Ni2In-type Co2Ge: calculated and measured properties

Density
- calculated, r2SCAN+rVV10: 9.27 g/cm³
- calculated, DFT (PBEsol): 9.506 g/cm³
- calculated, DFT (PBE): 9.121 g/cm³
- calculated, DFT (r2SCAN): 9.16 g/cm³
- experiment: 8.91 g/cm³ (hexagonal)

Lattice constant c
- calculated, DFT (r2SCAN): 4.942 Å
- calculated, DFT (PBEsol): 4.931 Å
- calculated, DFT (PBE): 5.006 Å
- experiment: 5.045 Å (NiAs type)
- experiment: 5.004 Å (X-ray diffraction)
- experiment: 5 Å (NiAs type)

Lattice constant a
- calculated, DFT (PBE): 4 Å
- calculated, DFT (r2SCAN): 3.957 Å
- calculated, DFT (PBEsol): 3.948 Å
- experiment: 3.93 Å (NiAs type, composition may deviate from nominal)
- experiment: 3.92 Å (NiAs type)
- experiment: 3.917 Å (NiAs type)